Computed values

| compound | space group | method | result | expt. |
|---|---|---|---|---|
| Ge2O3S | C2 | r2SCAN | formation energy -1.38 eV/atom | - |
| AuAlS2 | I-42d | r2SCAN | density 5.74 g/cc; E_compound − E_competing phases 146 meV/atom; cohesive energy 3.94 eV/atom | - |
| In(ClO2)3 | R32 | r2SCAN | formation energy -0.20 eV/atom | - |
| NbOCl3·H2O | P2_1 | r2SCAN | net magnetization 0.00 μB per atom | - |
| LiBO2 (lithium metaborate) | C2 | r2SCAN | density 2.59 g/cc; E_compound − E_competing phases 65 meV/atom; cohesive energy 5.86 eV/atom | LiBO2 (P21/c): density 2.18 g/cm³ |
| RbNd2CuS4 | Cmcm | r2SCAN | formation energy -1.90 eV/atom | - |
| layered lithium cobalt oxide | - | a learned potential, at 300 K with vibrations, on a structure that the potential relaxed and DFT didn't | mean atomic volume at room temperature from a machine-learned force field with lattice vibrations 8.00 Å³ per atom | volume 8.04 Å³/atom (298 K, diffraction) |
| BiSeBr (bismuth selenobromide) | Pnma | HSE06 | computed E_gap 2.25 eV | optical gap 1.54 eV (light polarised E perpendicular to c) |